PET-OMAD-S (machine-learned potential) run on CaC2 in I4/mmm, pressurized to 6 GPa finished: volume = 14.1 Å³ per atom [measured: CaC2 (P-1) at ambient pressure: volume 16.32 Å³/atom (diffraction)]
WC run on Sr2AgSb in Fm-3m finished: volume = 30.0 Å³ per atom
rVV10 run on CH3N3O2S in P-1 finished: volume = 11.2 Å³ per atom [measured: volume 11.45 Å³/atom (120 K, diffraction)]
r2SCAN run on In7Te10 in R32, -0.75% isotropic strain within the (0001) plane finished: volume = 37.6 Å³ per atom [measured: unstrained In7Te10 (R32): volume 35.52 Å³/atom (diffraction)]
MACE-MPA-0 (machine-learned potential) run on Cu3InS6 in Cmmm (remark: doubtful: it relaxed to a cell whose proportions differ from the given one's by over 8%) finished: volume = 18.7 Å³ per atom
SCAN+rVV10 run on AuS2I in C2221 finished: volume = 28.3 Å³ per atom
PBEsol run on TaCo6Ge5 in Cmmm finished: volume = 12.1 Å³ per atom
r²SCAN+D3(BJ)-ATM run on La2RhPdB2N2 in C2 finished: volume = 14.1 Å³ per atom
r2SCAN run on MgCd5ZnTe7 in R3m, -1% axial strain in the [11-20] direction finished: volume = 33.9 Å³ per atom
HSE06 run on stannite Cu2CdGeSe4, -3% isotropic strain within the (100) plane finished: volume = 22.8 Å³ per atom
LDA run on hexagonal WC, +3% axial strain in the [11-20] direction finished: volume = 10.3 Å³ per atom [measured: unstrained WC (P-6m2): volume 10.32 Å³/atom (diffraction)]
HSE06 run on Pb4Sn3S6Se in Cm finished: volume = 26.4 Å³ per atom